First-principles data

We ran r2SCAN meta-GGA on Au₂Cu₂SbSn [I4mm] (+1% biaxial strain in the (001) plane) (remark: without LO-TO splitting) and found that its top optical phonon is 175 cm⁻¹.

When GeSi₆Sn [P4̄2m] (-1.2% biaxial strain in the (001) plane) is calculated with GFN1-xTB (tight binding) (remark: without LO-TO splitting), the top optical phonon is 454 cm⁻¹.

When AgHfPd₂ [I4/mmm] is calculated with PET-OMat-S (machine-learned potential) (remark: without LO-TO splitting), the top optical phonon is 172 cm⁻¹.

When GaNbO₄ [I4₁md] is calculated with DFT (PBEsol) (remark: without LO-TO splitting), the top optical phonon is 825 cm⁻¹.

When CuHgLiS₄Sn [I4̄] is calculated with MACE-MPA-0 (machine-learned potential) (remark: without LO-TO splitting), the top optical phonon is 356 cm⁻¹.

We ran DFT-LDA on Heusler AlCu₂Ti (+2% biaxial strain in the (110) plane) (remark: without LO-TO splitting) and found that its top optical phonon is 307 cm⁻¹.

When Ga₄O₇Sr [C2/c] (-0.8% uniaxial strain along [001]) is calculated with DFT (PBEsol) (remark: without LO-TO splitting), the top optical phonon is 801 cm⁻¹.

We ran r2SCAN meta-GGA on BrI₅LiNa₂Y [P1] (remark: without LO-TO splitting) and found that its top optical phonon is 217 cm⁻¹.

When As₂Os₃ [P3̄m1] is calculated with DFT (PBEsol) (remark: without LO-TO splitting), the top optical phonon is 274 cm⁻¹.

We ran PET-OMat-S (machine-learned potential) on AgCuSb₂ [Amm2] (remark: without LO-TO splitting) and found that its top optical phonon is 168 cm⁻¹.

When Ni₄ZnZr [F4̄3m] (at 2.5 GPa) is calculated with HSE06 hybrid DFT (remark: without LO-TO splitting), the top optical phonon is 394 cm⁻¹.

We ran SevenNet-0 (machine-learned potential) on AsBi₃Ga₄ [I4̄2m] (on the lattice of Ga4AsSb3) (remark: without LO-TO splitting) and found that its top optical phonon is 215 cm⁻¹.

We ran HISS on CORu₂ [I4₁/amd] (remark: doubtful: it relaxed to a cell whose proportions differ from the given one's by over 8%; without LO-TO splitting) and found that its top optical phonon is 721 cm⁻¹.

We ran HSE06 hybrid DFT on Ba₂O₆PbSn [C2/m] (+1% uniaxial strain along [100]) (remark: without LO-TO splitting) and found that its top optical phonon is 712 cm⁻¹.

We ran DFT (PBEsol) on GeIrSi₃V₃ [R3] (remark: without LO-TO splitting) and found that its top optical phonon is 441 cm⁻¹.

We ran DFT (PBEsol) on Sc₂SiTe [R3m] (remark: without LO-TO splitting) and found that its top optical phonon is 315 cm⁻¹.

We ran PET-OMat-S (machine-learned potential) on YTeH [P63/mmc] (remark: without LO-TO splitting) and found that its top optical phonon is 898 cm⁻¹.

We ran DFT (PBEsol) on AgGaY₂ [Fm3̄m] (remark: without LO-TO splitting) and found that its top optical phonon is 155 cm⁻¹.

When C₂Hf₃S₂Sc [P3m1] is calculated with SevenNet-0 (machine-learned potential) (remark: without LO-TO splitting), the top optical phonon is 468 cm⁻¹.

We ran PET-OMat-S+D3(BJ) (machine-learned potential) on GaInTe₂ [P3m1] (+2.4% biaxial strain in the (0001) plane) (remark: without LO-TO splitting) and found that its top optical phonon is 232 cm⁻¹.

We ran MACE-MPA-0 (machine-learned potential) on LaNi₂Zr [Amm2] (remark: without LO-TO splitting) and found that its top optical phonon is 167 cm⁻¹.

We ran r2SCAN meta-GGA on AuSb₂Sn [Cmmm] (remark: without LO-TO splitting) and found that its top optical phonon is 130 cm⁻¹.

We ran DFT (PBEsol) on C₂PbSi₅ [Amm2] (remark: without LO-TO splitting) and found that its top optical phonon is 748 cm⁻¹.

We ran MACE-MPA-0 (machine-learned potential) on NaBiHf2O6 [Imm2] (+2% uniaxial strain along [001]) (remark: without LO-TO splitting) and found that its top optical phonon is 753 cm⁻¹.

When Cd₂HgSe₄Zn [Amm2] is calculated with DFT (PBEsol) (remark: without LO-TO splitting), the top optical phonon is 194 cm⁻¹.

We ran r2SCAN meta-GGA on Al₆As₅P [C222] (remark: without LO-TO splitting) and found that its top optical phonon is 424 cm⁻¹.

When PbZn3Se4 [P-43m] is calculated with optB88-vdW (remark: doubtful: the pseudopotential, basis or grid may have caused an error; without LO-TO splitting), the top optical phonon is 182 cm⁻¹.

When In2O3 (cubic bixbyite, Ia-3) is measured, the highest zone-centre phonon is 628 cm⁻¹ (powder, 300 K, Raman scattering). When In₂O₃ [Pbcn] is calculated with r2SCAN meta-GGA (remark: without LO-TO splitting), the top optical phonon is 619 cm⁻¹.

We ran DFT (PBEsol) on GeTiV [I4/mmm] (remark: without LO-TO splitting) and found that its top optical phonon is 326 cm⁻¹.

We ran r2SCAN meta-GGA on AlW [P4/mmm] (on the lattice of TiAl) (remark: without LO-TO splitting) and found that its top optical phonon is 333 cm⁻¹.

We ran PET-MAD-S 1.6+D3(BJ) (machine-learned potential) on AtCl₃ [Cmc2₁] (+1.8% shear strain between [100] and [001]) (remark: doubtful: it relaxed to a cell whose proportions differ from the given one's by over 8%; without LO-TO splitting) and found that its top optical phonon is 304 cm⁻¹.

We ran WC on B2 CoGa (remark: without LO-TO splitting) and found that its top optical phonon is 239 cm⁻¹.